Simulation summary

titania (TiO2), film with its surfaces parallel to the (001) planes, around 14 Å in thickness by HSE06 → valence band maximum below the vacuum level 7.60 eV
tetragonal stannous oxide, freestanding sheet, 1L nanosheet by LDA → valence band maximum below the vacuum level 5.46 eV; vs experiment: SnO (P4/nmm): ionisation energy = 4.65 eV (film, p-type, measured in air, photoelectron spectroscopy in air)
LiNaSe4Y2(010) slab [C2/m], 4.1 Å slab by PBEsol → valence band maximum below the vacuum level 5.54 eV
Pb4S3Se(10-10) slab [R-3m], 6.2 Å slab by revPBE → valence band maximum below the vacuum level 4.40 eV
zinc silicon nitride (ZnSiN2) [R3m], (11-20)-oriented surface, 9.2 Å slab by PBE → valence band maximum below the vacuum level 5.41 eV
Ag2BaSe4Ti(001) slab [I222], 4.2 Å slab by LDA → valence band maximum below the vacuum level 5.82 eV
tetradymite (Bi2STe2) [R-3m], freestanding sheet, N = 2 layers by HSEsol → valence band maximum below the vacuum level 5.67 eV
CdMg2Te5Zn2(010) slab [Imm2], 4.4 Å slab by PBEsol → valence band maximum below the vacuum level 5.56 eV
Ruddlesden-Popper barium orthoplumbate(001) slab, 20.1 Å slab by HSE06@PBE → valence band maximum below the vacuum level 5.16 eV
zincite (zinc(II) oxide), (10-10)-oriented surface, 11.2 Å slab by PBE+D3(BJ) → valence band maximum below the vacuum level 5.78 eV; vs experiment: ionisation energy = 8 eV ((10-10) face)
As2BIn(11-20) slab [R3m], 5.7 Å slab by LDA → valence band maximum below the vacuum level 4.36 eV
lead difluoride (PbF2) [P2_12_12_1], (001)-oriented surface, 12.1 Å slab by HSEsol → valence band maximum below the vacuum level 7.45 eV